DFT results

tetragonal Li2CoF4 (#139) | r²SCAN+U | atomic volume 10.0 A^3/atom
Sc2(CN2)3 (C2/m) | r²SCAN+rVV10 | atomic volume 12.8 A^3/atom
rhombohedral NaLiMg2F6 (#146) | DFT (PBEsol) | atomic volume 10.9 A^3/atom
tolbachite (CuCl2) | r²SCAN+rVV10 | atomic volume 21.2 A^3/atom; vs lab value: volume = 21.92 Å³/atom (diffraction)
trigonal Zr4ONCl4 (#164) | vdW-DF3-opt2 | atomic volume 17.8 A^3/atom
rhombohedral Li4Ni3Zn3 (#160) | r2SCAN meta-GGA | atomic volume 12.1 A^3/atom
trigonal KLi3P (#164) | r2SCAN meta-GGA | atomic volume 24.9 A^3/atom
cubic double perovskite Cs2KInCl6 | rev-vdW-DF2 | atomic volume 32.5 A^3/atom
rhombohedral Na2AgSn (#160) | r2SCAN meta-GGA | atomic volume 25.0 A^3/atom
hexagonal LiZn3 (#194) | r2SCAN meta-GGA | atomic volume 13.8 A^3/atom
trigonal Mg2ZnCl6 (#162) | r²SCAN+rVV10 | atomic volume 21.7 A^3/atom
tetragonal SmCuZnGe2 (#129) | r2SCAN meta-GGA | atomic volume 17.9 A^3/atom